Within PBE+U, Bi2CrO5 (Cmc21) is found to have an E_form of -1.79 eV/atom. Within rev-vdW-DF2, γ-P₃N₅ (under an applied pressure of 4 GPa) is found to have a cell volume per atom of 9.1 Å3/atom. Experimentally, P3N5 (Imm2) at ambient pressure has a volume of 9.25 Å³/atom (diffraction). Cs2 O4 Si1 Sn1 (P3̄m1) was studied in PW91, where its E_form equals -1.29 eV/atom. Within PBE+D3(BJ), S5 Se3 Sn3 Ti1 (P3m1) (uniaxial strain ∥ [11̄00]: +2.4%) is found to have a uniaxial stress σ (positive in tension) of 2.521 GPa. Hf1 S4 Sn1 (Imma) was studied in DFT-PBEsol, where its E_form equals -1.10 eV/atom. Se4 Sn1 Zr1 (P3̄m1) (+1.2% equibiaxial strain in (0001)) was studied in PBE+D3(BJ) (remark: doubtful: the gap is so narrow that the bands may be inverted), where its electron effective mass equals 0.47 m_0. As1 B3 N1 P1 (P3m1) was studied in PET-MAD-S 1.6 (machine-learned potential), where its Voigt–Reuss–Hill shear modulus equals 102.7 GPa, its VRH Young's modulus equals 260.8 GPa, its second-order elastic constant C11 equals 293.2 GPa, its second-order elastic constant C12 equals 177.1 GPa, its second-order elastic constant C13 equals 66.20 GPa and its second-order elastic constant C33 equals 502.1 GPa. Within PBE+D3(BJ), Re1 S8 Ti2 W1 (P6̄m2) (-0.8% equibiaxial strain in (0001)) (remark: doubtful) is found to have a largest atomic spin magnetic moment of 0.367 Bohr magnetons. Si2 Sr1 (P4₁32) (+2.25% equibiaxial strain in (001)) was studied in DFT-PBE, where its lowest Γ-point phonon frequency excluding acoustic modes (imaginary reported as negative) equals 59.96 1/cm. Hf1 O6 Sr2 Zr1 (P4/m) was studied in DFT-PBEsol, where its θD^el equals 537.5 K. C1 Mo2 N3 Ti2 (R3m) was studied in TPSS, where its N(E) within ~0.2 eV of EF equals 0.500 states/eV per atom. Within DFT-HSE06, Cu3 S4 Sb1 (I4̄3m) (fixed Na₃SbS₄ cell) is found to have a theoretical smallest valence-to-conduction band gap at the same k-point of 1.916 eV. In experiments on unstrained Cu3 S4 Sb1 (famatinite, I-42m), the band gap is 0.74 eV (298 K). W4SeS7 (Cm) (-3% biaxial strain in the (100) plane) was studied in GFN1-xTB (tight binding) (remark: doubtful: it relaxed to a cell whose proportions differ from the given one's by over 8%), where its electron effective mass equals 0.57 m_0. Within r2SCAN+rVV10, Cd1 Cl3 K1 (Pm3̄m) is found to have a cell volume per atom of 27.5 Å3/atom. Within rigid-ion Morse (force field), Mg1 O2 Zn1 (P3m1) (uniaxial strain ∥ [0001]: -1%) is found to have an elastic strain energy of 0.250 meV atom⁻¹ and a uniaxial stress σ (positive in tension) of -0.636 GPa. O4 Ti1 V1 (I4̄m2) was studied in DFT-r2SCAN, where its N(E) within ~0.2 eV of EF equals 0.546 states/eV per atom, its spin polarization near EF equals 99.99 % and its largest atomic spin magnetic moment equals 0.857 Bohr magnetons. face-centered cubic Ti was studied in CHGNet 0.3.0 (machine-learned potential), where its ΔE (vs. P6/mmm phase) equals -32.59 meV atom⁻¹. Within DFT-PBE, Fe3 Rh6 Si5 Y4 (R3̄m) is found to have a cell volume per atom of 15.8 Å3/atom. C6 Si5 Sn1 (R3) (+0.8% equibiaxial strain in (0001)) was studied in DFT-PBEsol, where its orientationally averaged effective hole mass (harmonic average) equals 0.601 m_0, its elastic strain energy equals 2.324 meV atom⁻¹ and its mean biaxial stress (tension positive) equals 4.188 GPa. Pb4 S1 Se1 Te2 (Pmm2) ((001)-plane biaxial strain: +1.6%, cell clamped out of plane) was studied in GFN1-xTB (tight binding), where its elastic strain energy equals 8.188 meV atom⁻¹ and its mean biaxial stress (tension positive) equals 2.948 GPa. C15 Au₂Na was studied in AM05, where its N(E) within ~0.2 eV of EF equals 0.243 states/eV per atom. Within HSE06@PBE, InS (R3m) (on the lattice of InSe) is found to have a theoretical electronic band gap of 1.15 eV. Experiment gives unstrained InS (β, orthorhombic, Pnnm) a band gap of 2.07 eV (indirect). Ge5 S4 Se6 (P3̄m1) was studied in DFT (LDA), where its theoretical electronic band gap equals 0.00 eV. Al1 O8 Sr4 Ta1 (C2/m) was studied in DFT-PBE, where its a-axis lattice constant equals 13.26 Å, its unit cell dimension b equals 3.949 Å, its c lattice constant equals 7.834 Å, its mass per unit volume equals 5.817 g/cm³, its mean NN distance equals 2.121 Å and its cell angle beta (conventional cell) equals 107.2 degrees. Within PET-OMAD-S (machine-learned potential), MoRe (P3m1) is found to have an E_form of 0.21 eV/atom. Within DFT-PBE, NbIrGe (Pnma) (-0.75% biaxial strain in the (001) plane) is found to have an a-axis lattice constant of 6.453 Å, a unit cell dimension b of 3.893 Å, a c lattice constant of 7.507 Å, a mass per unit volume of 12.60 g/cm³, a mean NN distance of 2.551 Å and a smallest first-neighbour distance of germanium of 2.470 Å. Experiment gives NbIrGe (Pnma) a = 6.455, b = 3.892, c = 7.411 Å (diffraction, on the paper's own axes). Within GFN1-xTB (tight binding), Hf1 Mo3 S8 (P6̄m2) (remark: doubtful: it relaxed to a cell whose proportions differ from the given one's by over 8%; without LO-TO splitting) is found to have a top zone-centre optical mode of 389 1/cm. Within DFT (LDA), Ga1 In1 S2 (P6₃mc) (+1.5% equibiaxial strain in (0001)) is found to have an electron effective mass of 0.12 m_0. Within r2SCAN+D4, Mg1 P2 Si1 (Pna2₁) is found to have an electron effective mass of 0.52 m_0. Within DFT (LDA), MnTe (F-43m) (at 3 GPa) is found to have a N(E) within ~0.2 eV of EF of 0.970 states/eV per atom, a Fermi-surface average of vF of 3.482 10⁵ m/s, a spin polarization near EF of -29.56 % and a largest atomic spin magnetic moment of 3.673 Bohr magnetons. Experiment gives MnTe (P63/mmc) at ambient pressure an ordered moment of 4.62 μB (single crystal, for Mn, 2 K, single-crystal neutron diffraction). Ga1 In1 Te2 (I222) was studied in DFT-PBEsol, where its E_form equals -0.23 eV/atom. Within DFT (LDA), Al1 As2 In2 Sb1 (P3m1) is found to have a Voigt–Reuss–Hill shear modulus of 27.23 GPa, a VRH Young's modulus of 70.75 GPa, a second-order elastic constant C11 of 97.22 GPa, a second-order elastic constant C12 of 41.61 GPa, a second-order elastic constant C13 of 34.38 GPa and a second-order elastic constant C33 of 112.8 GPa.